Calculated properties

| Compound | Symmetry | Case | Functional | Result | experiment |
|---|---|---|---|---|---|
| PbCl2-type thorium disulfide | #62 | - | PBEsol | lattice constant a 7.192 Å; lattice constant b 4.224 Å; lattice constant c 8.554 Å; density 7.570 g/cm³; mean distance to the nearest neighbour 2.824 Å; shortest distance between two atoms 2.773 Å | a = 7.263, b = 4.267, c = 8.617 Å (diffraction, on the paper's own axes), density 7.3 g/cm³ (pycnometry) |
| Al5P4As | I-4 | neutral Al interstitial, 40-atom cell, from the pure elements | PBEsol | formation energy 3.5 eV | - |